crystal  space group  case  method  remark  result  lab value
HfZrSe3Te  P3m1  Bi substituting for Te, 1 in 4  r2SCAN meta-GGA  doubtful: it includes the strain energy of another functional's geometry  ΔE_sub 1.8 eV  -
tetragonal SrTiO3  I4/mcm  -  r2SCAN meta-GGA  -  computed band-gap energy 2.3 eV  band gap 3.26 eV (perovskite, single crystal, 3 K, optical absorption)